DFT results

CaPt2Au4 (I4/mmm), +2.4% uniaxial strain along [110], other dimensions held by LDA => near-Fermi-level density of states (DOS, window half-width ≈ 0.2 eV) 0.417 states/eV per atom
monoclinic Cu3PtZn (C2/c) by PET-OMat-S (machine-learned potential) => E_f -0.19 eV atom⁻¹
orthorhombic Pb2SnS3 (Amm2) by HSE06 => theoretical electronic band gap 1.25 eV
C12H14N2O2S4 (P21/c) by HSE06+D3 => volume 11.2 Å3/atom; vs lab value: volume 11.36 Å³/atom (296 K, diffraction)
chalcopyrite silver aluminum selenide (I-42d), uniaxially strained by -1.6% along [110] by WC => theoretical min. direct gap 1.052 eV; vs lab value: unstrained AgAlSe2 (chalcopyrite, I-42d): band gap 2.55 eV
triclinic C8H6CrO4 (P-1) by DD-RSH-CAM => theoretical electronic band gap 6.04 eV
Mn4CoPtNi4 (P4/m), +3% biaxial strain in the (001) plane, other dimensions held by optB86b-vdW (remark: not the ground state) => theoretical electronic band gap 0.00 eV
monoclinic C2F6Se (P21/m), at a pressure of 3 GPa by r²SCAN+D3(BJ) (remark: doubtful) => directionally averaged hole effective mass (harmonic mean) 6.118 m0